* sodium bismuth telluride NaBiTe2 (R-3m, rhombohedral): PET-OMat-S (machine-learned potential) mean lattice thermal conductivity at 300 K 0.866 W/(m K), lattice thermal conductivity across the c axis at 300 K 1.009 W/(m K), lattice thermal conductivity along the c axis at 300 K 0.581 W/(m K), mean lattice thermal conductivity at 300 K with a single isotope of each element 0.869 W/(m K); vs experiment: NaBiTe2 (alloy, Fm-3m): thermal conductivity = 0.64 W/(m K) (300 K)
* hafnium tantalum nitride HfTaN2 (P-6m2, hexagonal), keeping the HfMoN2 lattice: GGA-PBEsol (remark: without LO-TO splitting) top optical phonon 682 cm-1
* Pb2CdSTe2 (P-3m1): GGA-PBEsol volume 29 Å³/atom
* indium scandium nitride InScN2 (P3m1, trigonal), keeping the InAlN2 lattice: HSE06 calculated smallest direct gap 3.033 eV
* molybdenum dihydride (Fm-3m, cubic): PET-MAD-S 1.6 (machine-learned potential) shear modulus (Hill average) 112.8 GPa, Young's modulus (Hill average) 285.0 GPa, elastic constant C11 356.5 GPa, elastic constant C12 109.0 GPa, elastic constant C13 135.9 GPa, elastic constant C33 328.9 GPa
* tetragonal strontium molybdate: PET-OMAD-S (machine-learned potential) shear modulus (Hill average) 32.34 GPa, Young's modulus (Hill average) 83.96 GPa, elastic constant C11 115.9 GPa, elastic constant C12 60.39 GPa, elastic constant C13 44.04 GPa, elastic constant C33 99.96 GPa; vs experiment: shear modulus = 33 GPa, Young's modulus = 87 GPa, C11 = 119 GPa (tetragonal, single crystal, 298 K), C12 = 62 GPa (ultrasound velocities), C13 = 48 GPa (tetragonal, single crystal, 298 K), C33 = 104 GPa (tetragonal, single crystal, 298 K)
* Li2PdAl intermetallic (F-43m, cubic): GGA-PBEsol bulk modulus 75 GPa
* Al2PSb (P-4m2, tetragonal): LDA volume 24 Å³/atom
* hafnium molybdenum carbide HfMoC (P3m1, trigonal): GGA-PBEsol lowest optical phonon at the zone centre (negative if imaginary) 129.3 cm⁻¹, resistivity from phonons at 300 K (in the basal plane) 103.0 μΩ cm, electrons' mean free path at 300 K 1.742 nm
* TiTaCu2 (Fm-3m), on the lattice of TiTaMo2: r²SCAN mean distance to the nearest neighbour 2.760 Å, mean distance from the Cu site to its 8 nearest neighbours 2.760 Å
* hcp ruthenium, at 3 GPa: GGA-PBEsol elastic Debye temperature 582.5 K; vs experiment: Ru (P63/mmc) at ambient pressure: Debye temperature = 600 K (0 K)
* PtCu3 (P-6m2): PET-OMat-S (machine-learned potential) energy of formation -0.1 eV/atom; vs experiment: PtCu3 (Pm-3m): formation enthalpy = -43.2 kJ/mol
* rutile-type magnesium hydride, at 2.5 GPa: LAK volume 10 Å³/atom; vs experiment: MgH2 (P42/mnm) at ambient pressure: volume = 10.27 Å³/atom (diffraction)
* WC-type niobium nitride, -1% uniaxial deformation along [11-20]: r²SCAN volume 11 Å³/atom; vs experiment: unstrained NbN (P-6m2): volume = 10.44 Å³/atom (diffraction)
* α-gallium nitride, -2% uniaxial deformation along [0001]: GW (G₀W₀@PBE) calculated band gap 3.2 eV; vs experiment: unstrained GaN (wurtzite, P63mc): band gap = 3.39 eV (298 K)
* fcc calcium (Fm-3m, cubic): r2SCAN+D3(BJ) volume 42 Å³/atom; vs experiment: volume = 43.34 Å³/atom (diffraction)